Simulation summary

spinel magnesium indium selenide | HSE06 | calculated width of the largest electronic gap close to EF: 1.825 eV | calculated E_gap (HOMO-LUMO): 1.825 eV
Li2BF5 (I41/amd), neutral B vacancy, 32-atom cell | HSE06 (remark: doubtful: the cell, or its vacuum, may be too small for this result) | calculated width of the largest electronic gap close to EF: 6.810 eV | calculated E_gap (HOMO-LUMO): 0.000 eV | net spin magnetisation per cell: 1 μ_B | largest local spin magnetic moment μ_spin: 0.345 μ_B
HfAuAl (F-43m), neutral Hf-on-Al antisite, 48-atom cell | HSE06 | calculated width of the largest electronic gap close to EF: 0.371 eV | calculated E_gap (HOMO-LUMO): 0.077 eV | net spin magnetisation per cell: 1 μ_B | largest local spin magnetic moment μ_spin: 0.438 μ_B
LiYS2 (I41/amd) | evGW0@r2SCAN | calculated width of the largest electronic gap close to EF: 3.311 eV | calculated E_gap (HOMO-LUMO): 3.311 eV
ordered Cd0.5Hg0.5Te (P3m1) | HSE06 | calculated width of the largest electronic gap close to EF: 0.654 eV | calculated E_gap (HOMO-LUMO): 0.654 eV
Rb2Ag2ZrSe2Te2 (C2), neutral Se on the Ag site (Se(Ag)) (site 2 of 2), 36-atom cell | HSE06 | calculated width of the largest electronic gap close to EF: 1.433 eV | calculated E_gap (HOMO-LUMO): 0.443 eV | net spin magnetisation per cell: 1 μ_B | largest local spin magnetic moment μ_spin: 0.155 μ_B
ordered Mg0.25Cd0.75S0.75Te0.25 (Cm) | WC | calculated width of the largest electronic gap close to EF: 0.455 eV | calculated E_gap (HOMO-LUMO): 0.455 eV
bismuth tantalate (BiTaO4) (Pnc2), neutral Ta vacancy (V(Ta)), 24-atom cell | TASK | calculated width of the largest electronic gap close to EF: 2.063 eV | calculated E_gap (HOMO-LUMO): 0.000 eV [experiment: undoped BiTaO4 (P-1): band gap 3.06 eV (powder, UV-vis diffuse reflectance)]
wurtz-stannite Cu2HgSiS4, Bi at the Hg position (Bi(Hg)), 1 in 4 | HSE06 (remark: doubtful: a missing or small moment may come from starting with too little spin, or none) | calculated width of the largest electronic gap close to EF: 1.560 eV | calculated E_gap (HOMO-LUMO): 0.000 eV
stannite-type Cu2CdSiTe4 | HSE06 | calculated width of the largest electronic gap close to EF: 1.269 eV | calculated E_gap (HOMO-LUMO): 1.269 eV
Ba3Ti2S7 (I4/mmm), Te at the S position (Te(S)) (site 3 of 3), 1 in 14 | revPBE0 (remark: doubtful) | calculated width of the largest electronic gap close to EF: 0.875 eV | calculated E_gap (HOMO-LUMO): 0.875 eV
CdZn3S3Se (P3m1), neutral S vacancy (next to 3 Cd and 1 Zn), 32-atom cell | LDA | calculated width of the largest electronic gap close to EF: 1.534 eV | calculated E_gap (HOMO-LUMO): 1.534 eV
Cu2HgSnS4 (I-42m) | HSE06 | calculated width of the largest electronic gap close to EF: 0.729 eV | calculated E_gap (HOMO-LUMO): 0.729 eV [experiment: band gap 0.9 eV (powder, diffuse reflectance)]
Na2CdBr4 (Cmmm) | r2SCAN+D3(BJ) | calculated width of the largest electronic gap close to EF: 3.778 eV | calculated E_gap (HOMO-LUMO): 3.778 eV
In5GaTeSe5 (P3m1) | r2SCAN+D3(BJ) | calculated width of the largest electronic gap close to EF: 0.598 eV | calculated E_gap (HOMO-LUMO): 0.598 eV
In5GaN6 (Cm), O at the N position (O(N)) (site 6 of 6), 8.33% O | HSE06 | calculated width of the largest electronic gap close to EF: 0.527 eV | calculated E_gap (HOMO-LUMO): 0.000 eV